Calculated properties

crystal & space group & case & experiment & theory & calculated lowest direct band-gap energy E_dir [eV] \\
\hline
zirconium titanate (010) surface & P2/c & 11.0 Å thick & bulk ZrTiO4 (alloy, Pbcn): band gap 3.65 eV (diffuse reflectance at room temperature) & hybrid DFT (HSE06) & 4.381 \\
strontium hafnium zirconium oxide Sr2HfZrO6 & I4/m & - & - & DFT (r2SCAN) & 4.445 \\